Computed values

| Compound | Symmetry | System | Functional | Remark | Result | experiment |
|---|---|---|---|---|---|---|
| rutile VO2 | - | under 5 GPa pressure | HSE12s | - | maximum local spin moment 0.879 μB | - |
| VSe | P63/mmc | +2% uniaxial strain along [0001], other dimensions held | DFT-HSE06 | not the ground state | maximum local spin moment 2.749 μB; energy relative to the unstrained structure 3.583 meV atom⁻¹; stress along the uniaxial loading direction (positive for tension) 2.911 GPa | - |
| cubic Fr2CsCuF6 | Fm-3m, cubic | cell parameters taken from Fr2CsAgF6 | DFT-PBEsol | - | maximum local spin moment 1.108 μB | - |
| orthorhombic CrGaS3 | Cmc21, orthorhombic | - | optB88-vdW+U | - | maximum local spin moment 3.074 μB | - |
| tetragonal BaNi2Si2O7 | I4/mmm, tetragonal | - | DFT-HSE06 | not the ground state | maximum local spin moment 1.719 μB | - |
| tetragonal BaMn2Bi2 | I4/mmm, tetragonal | - | DFT-PBEsol | - | maximum local spin moment 3.825 μB; density of states within about 0.2 eV of the Fermi energy 0.130 states/eV per atom | ordered moment = 3.83 μB (for Mn, at 4 K, by neutron diffraction, on a single crystal) |
| trigonal PbRe2O6 | P-31m, trigonal | - | DFT-r2SCAN | doubtful | maximum local spin moment 1.224 μB | - |
| monoclinic VCdBr4 | C2/m, monoclinic | - | TASK | - | maximum local spin moment 2.783 μB | - |
| orthorhombic BaCu3O4 | Cmmm, orthorhombic | [001] axis strained by +4.5%, remaining dimensions unchanged | DFT-r2SCAN | - | maximum local spin moment 0.566 μB; stress along the uniaxial loading direction (positive for tension) 2.884 GPa | - |
| monoclinic NaTlFe2Se4 | C2, monoclinic | - | PBE0 | - | maximum local spin moment 3.459 μB | - |
| cubic Ba2OsInO6 | Fm-3m, cubic | - | DFT-r2SCAN | not the ground state | maximum local spin moment 1.601 μB | - |
| FeC2N2S2 | C2/m | +1.5% uniaxial strain along [100] | DFT-HSE06 | not the ground state | maximum local spin moment 3.481 μB | unstrained FeC2N2S2 (C2/m): ordered moment = 4.95 μB (for Fe, 10 K, neutron powder diffraction) |
| orthorhombic Cu2MnZrSe4 | Fmm2, orthorhombic | - | PBEsol+SOC | - | maximum local spin moment 4.044 μB; maximum absolute local orbital moment 0.016 μB | - |
| triclinic Ni3V2O8 | P-1, triclinic | - | r2SCAN+rVV10 | - | maximum local spin moment 1.648 μB | Ni3V2O8 (Cmce): ordered moment = 2.4 μB (single crystal, for Ni, 0.1 K, single-crystal neutron diffraction) |
| Er2O2S | P-3m1 | - | WC | - | maximum local spin moment 2.794 μB | - |
| monoclinic VOCl | C2/m, monoclinic | - | rVV10 | doubtful | maximum local spin moment 1.609 μB | VOCl (Pmmn): ordered moment = 1.3 μB (for V, roughly, at 2 K, by neutron diffraction, on a powder) |
| hexagonal Cd2MnS3 | P63mc, hexagonal | (11-20) in-plane biaxial strain of +2% | PBE0 | not the ground state | maximum local spin moment 4.536 μB | - |
| ZnZrIrNi | F-43m | on the lattice of MgZrIrNi | DFT-PBEsol | doubtful | maximum local spin moment 0.000 μB | - |
| rhombohedral MnPtH6 | R-3, rhombohedral | - | DFT (LDA) | - | maximum local spin moment 4.076 μB | - |
| rhombohedral Ba2OsBiO6 | R-3, rhombohedral | uniaxial strain ε = -1.5% along [1-100] | DFT (LDA) | not the ground state | maximum local spin moment 1.782 μB | - |
| tetragonal GdOF | P4/nmm, tetragonal | - | LDA+U | - | maximum local spin moment 6.861 μB | - |
| Ba3NiO4 | R-3c | -1.2% uniaxial strain along [11-20] | DFT-PBEsol | - | maximum local spin moment 1.228 μB; energy relative to the unstrained structure 0.921 meV atom⁻¹; stress along the uniaxial loading direction (positive for tension) -1.401 GPa | - |
| rhombohedral LaFeO3 | - | - | LAK | - | maximum local spin moment 4.198 μB | LaFeO3 (orthorhombic perovskite, Pnma): ordered moment = 4.4 μB (for Fe, neutron diffraction) |
| triclinic AgMnInTe3 | P1, triclinic | (100) in-plane biaxial strain of +1.5% | r2SCANh | - | maximum local spin moment 4.437 μB | - |
| cubic HfIrCoAl | F-43m, cubic | - | DFT (LDA) | doubtful: the smearing may have much effect on the result | maximum local spin moment 0.482 μB | - |
| rhombohedral BiFeO3 | - | uniaxial strain ε = -1% along [0001] | DFT-PBEsol | - | maximum local spin moment 3.512 μB; energy relative to the unstrained structure 0.467 meV atom⁻¹; stress along the uniaxial loading direction (positive for tension) -1.235 GPa | unstrained BiFeO3 (rhombohedrally distorted perovskite, R3c): ordered moment = 4.11 μB (single crystal, for Fe) |
| orthorhombic Cu2SnSiO6 | Pmm2, orthorhombic | +1.5% [100]/[010] shear strain | SCAN | not the ground state | maximum local spin moment 0.706 μB | - |
| triclinic TiAgF6 | P-1, triclinic | (001) in-plane biaxial strain of +1% | BLYP | - | maximum local spin moment 0.603 μB | - |
| rhombohedral Eu4SeTe3 | R-3m, rhombohedral | - | HISS | - | maximum local spin moment 6.966 μB | - |
| monoclinic RbCrTeS | Cm, monoclinic | - | optB86b-vdW+U | - | maximum local spin moment 3.410 μB | - |
| rhombohedral CaLa2VO6 | R-3, rhombohedral | - | r2SCAN+D3(BJ) | - | maximum local spin moment 0.823 μB | - |
| tetragonal CuAgCoBr4 | I-4, tetragonal | uniaxial strain ε = +1.5% along [110] | DFT (LDA) | - | maximum local spin moment 2.381 μB | - |